First-principles data

## gadolinium scandium oxide in R-3, no. 148
r2SCAN and HSE06 results
ε_inf: 3.99
ionic permittivity: 14.3
optical refractive index: 2.00
refractive index anisotropy (Δn): 0.055
below-gap reflectance: 0.111
high-frequency polarizability α∞: 7.96 Å³ per formula unit
observed: GdScO3 (Pnma): refractive index = 2.17 (film, ellipsometry at 400 nm)